Computed values

Tl2PuSe3 (space group C2/m) / r2SCAN+rVV10 / occupation n_6s per Tl atom: 1.9 / mean energy of the filled thallium 6s states measured from the valence band edge: -4.28 eV / occupation n_6p per Tl atom: 1.0 / occupation n_6d per Pu atom: 2.3 / occupation n_5f per Pu atom: 5.1 / mean energy of the filled plutonium 5f states measured from the valence band edge: -1.55 eV
C8H10O2 (space group P21/c, monoclinic) / r2SCAN+rVV10 / atomic volume: 8.2 Å³ per atom
CsLi2HoI6 (space group R-3, rhombohedral) / r2SCAN+rVV10 / hole eff. mass (ab plane): 1.2 m₀
FeSn3Se (space group Pm-3m, cubic), 57Fe Mössbauer parameters / DFT (r2SCAN) / isomer shift (IS) at the Fe site relative to α-Fe: 0.18 mm/s / electric quadrupole splitting at the iron nucleus: 0.00 mm/s
ordered Sr0.2Ca0.8S (space group C2/m, monoclinic) / r2SCAN shifted to the HSE06 gap / absorption threshold for vertical transitions at α = 1 μm⁻¹: 4.16 eV / computed onset energy in excess of the band gap Eg: 0.75 eV / absorption threshold for vertical transitions at α = 10 μm⁻¹: 4.28 eV / direct-transition absorption coefficient α(589 nm): 0.00 per μm / limiting efficiency of a 0.5-micrometre-thick solar cell based on the direct absorption spectrum: 0.0 %
InAl2B28 (space group P1, triclinic) / DFT (r2SCAN) / density of states at the Fermi energy: 0.051 per eV per atom
Pd7SnSb2 (space group I4/mmm, tetragonal) / DFT (r2SCAN) / Vzz at the Sn nucleus: -2.21 ×10²¹ V/m² / η of the EFG at Sn: 0.00 / Vzz at the Sb nucleus: -8.64 ×10²¹ V/m² / η of the EFG at Sb: 0.00 / magnitude of CQ(Sb): 113 MHz / highest NQR transition frequency for Sb: 34.0 MHz
SrAu2GaSn (space group P4/nmm, tetragonal) / DFT (r2SCAN) / density of states at the Fermi energy: 0.42 per eV per atom
Ba3OsN3 (space group P63/m, hexagonal) / r2SCAN shifted to the HSE06 gap / computed onset energy in excess of the band gap Eg: 0.05 eV / absorption threshold for vertical transitions at α = 10 μm⁻¹: 0.61 eV / direct-transition absorption coefficient α(589 nm): 12 per μm / limiting efficiency of a 0.5-micrometre-thick solar cell based on the direct absorption spectrum: 13.9 %
CaPdF5 (space group C2/c, monoclinic) / DFT (r2SCAN) / magnetic moment per atom: 0.00 Bohr magnetons per atom
Ca12MgZn5 (space group Immm, orthorhombic) / DFT (r2SCAN) / average Bader charge of Ca: 1.13 e / average Bader charge of Mg: -2.61 e / average Bader charge of Zn: -2.19 e
C14H13BrN2PdS (space group P-1, triclinic) / r2SCAN+rVV10 / energy offset between the first and second valence bands: 0.03 eV
Ca6IrAu2 (space group P21/c) / DFT (r2SCAN) / nearest-neighbour Ca–Ir distance: 2.72 angstrom / nearest-neighbour Ca–Au distance: 3.00 angstrom
NaRaSb (space group P-62m, hexagonal) / r2SCAN+rVV10 / atomic volume: 37.1 Å³ per atom
SrMgCu2Ge2 (space group P-3m1, trigonal) / DFT (r2SCAN) / modulus of elasticity in shear: 44.7 GPa / Young's modulus E: 111 GPa / ν: 0.24 / ρ: 5.60 g/cm^3 / B: 69.0 GPa / elastic anisotropy (universal index): 0.64
Fe3Co2Ir4 (space group C2/m, monoclinic), 193Ir Mössbauer parameters / DFT (r2SCAN) / ⟨δ⟩ relative to Ir metal: 0.71 mm/s
La2MgSn2 (space group P4/mbm, tetragonal) / DFT (r2SCAN) / occupation n_5p per Sn atom: 3.1 / Sn 5p-band center vs. EF (occupied states): -2.02 eV
CoFeSb4O12 (space group Cmmm, orthorhombic), 121Sb Mössbauer parameters / DFT (r2SCAN) / mean isomer shift δ with respect to InSb: 7.51 mm/s
CaPu2Se4 (space group I-42d, tetragonal) / DFT (r2SCAN) / atomic volume: 24.8 Å³ per atom
K3PrSb2O6 (space group P-3m1) / hybrid DFT (HSE06) (remark: 4f levels left out) / computed Eg: 3.95 eV
Ni2CoTe4 (space group Imma, orthorhombic) / DFT (r2SCAN) / bulk elastic modulus: 88 GPa
Hg3AsSe4I (space group P63mc, hexagonal) / hybrid DFT (HSE06) / computed Eg: 2.04 eV [experiment: optical gap 2.13 eV (taken as an indirect gap, at an unstated temperature, from a Tauc plot of absorption, on a single crystal)]
CrTaNbO6 (space group P42nm, tetragonal) / r2SCAN+U shifted to the HSE06 gap / long-wavelength refractive index: 2.56 / electronic dielectric constant: 6.57 / refractive index at 589 nm: 2.83 / zero-frequency electronic birefringence Δn(0): 0.269 / birefringence at 589 nm: 0.902 / absorption threshold for vertical transitions at α = 1 μm⁻¹: 1.56 eV
Ba2PtAu3Ga4 (space group P-4m2, tetragonal) / DFT (r2SCAN) / color coordinate L*: 86 / CIELAB a*: -2 / yellowness (b*): 9 / CIELAB chroma C*: 10